Q: What does PBEsol give for MgLiNaS2 (P3m1)?
A: The volume per atom is 19 A^3/atom.

Q: What does PET-MAD-S 1.6 (machine-learned potential) give for β-strontium bromide?
A: The volume per atom is 34 A^3/atom.
In the lab, SrBr2 (P4/n) shows a volume of 32.08 Å³/atom (diffraction).

Task: estimate the PET-OMAD-S (machine-learned potential) result for HfVTa4Nb4 (P-1).
Answer: bulk modulus 152 GPa

Task: estimate the r2SCAN+D3(BJ) result for Ti3SSe5 (P3m1) (at 2 GPa).
Answer: volume per atom 20 A^3/atom

Task: estimate the sX-LDA result for AlB2P2Sb (P3m1) (on the lattice of GaB2P2Sb).
Answer: calculated bandgap energy 0.7 eV

Task: estimate the LDA result for SnNi3N (Pm-3m) (+3% biaxial strain in the (111) plane, other dimensions held).
Answer: DOS near EF (about ±0.2 eV) 0.863 states/eV per atom

Task: estimate the evGW0@r2SCAN result for Al2GaN3 (Immm).
Answer: calculated bandgap energy 4.5 eV
Experimentally, Al2GaN3 (alloy, P63mc) has a band gap of 4.87 eV (film, optical transmittance and reflectance).

Q: What does PBEsol give for VCu3S2Te2 (Cmm2) (remark: without LO-TO splitting)?
A: The ω_max(Γ) is 429 cm⁻¹.

Task: estimate the r²SCAN result for Mg2SrP2 (I4/mmm).
Answer: volume per atom 23 A^3/atom

Q: What does LDA give for InIr2Mg (Fm-3m)?
A: The volume per atom is 15 A^3/atom.

Q: What does MACE-MPA-0 (machine-learned potential) give for Cr4NbHf (F-43m) (-1.5% biaxial strain in the (110) plane)?
A: The lowest ω_opt(Γ) (< 0 if imaginary) is 137.3 cm⁻¹.

Task: estimate the r2SCAN+rVV10 result for PbLaCsF6 (P3).
Answer: enthalpy of formation -3.5 eV per atom

Q: What does TM give for IrSi2 (Pnnm)?
A: The DOS near EF (about ±0.2 eV) is 0.314 states/eV per atom.

Q: What does PET-OMAD-S (machine-learned potential) give for PbHg3Se4 (P-43m)?
A: The bulk modulus is 45 GPa.

Task: estimate the HSE06 result for Mn6N (P-31m) (+1.6% biaxial strain in the (0001) plane).
Answer: lowest ω_opt(Γ) (< 0 if imaginary) -40.51 cm⁻¹

Task: estimate the PBEsol result for KTaN2 (I-42d).
Answer: Debye temperature from elastic constants 284.6 K

Task: estimate the PET-OMat-S (machine-learned potential) result for AlZnSrBa (R3m).
Answer: enthalpy of formation -0.2 eV per atom

Task: estimate the HSE06 result for Ga2Zn2MgBa (P-3m1).
Answer: DOS near EF (about ±0.2 eV) 0.382 states/eV per atom, arithmetic mean of the Voigt and Reuss shear moduli 30.33 GPa, aggregate Young's modulus Y (VRH) 74.96 GPa, c11 105.2 GPa, c12 29.69 GPa and c13 19.08 GPa

Q: What does MS-B86bl give for Sn2TaSe4Te2 (C2/m) (+0.5% biaxial strain in the (001) plane)?
A: The DOS near EF (about ±0.2 eV) is 0.473 states/eV per atom.

Q: What does rVV10 give for C5As4 (R3c)?
A: The calculated bandgap energy is 1.6 eV.

Task: estimate the PET-OMAD-S (machine-learned potential) result for MoPt2-type Ni2V (+1% uniaxial strain along [001]) (remark: without LO-TO splitting).
Answer: ω_max(Γ) 278 cm⁻¹

Task: estimate the r²SCAN result for Sn3TeSeI2 (Cm) (remark: doubtful).
Answer: CBM effective mass 0.66 m0

Q: What does r²SCAN give for GaIn6LuN8 (P3m1)?
A: The CBM effective mass is 0.08 m0.

Q: What does PET-OMat-S (machine-learned potential) give for NiPd2Ta (P4/mmm) (-1.2% biaxial strain in the (001) plane)?
A: The strain energy per atom is 2.718 meV per atom and the half-trace of the in-plane stress tensor (compression negative) is -2.779 GPa.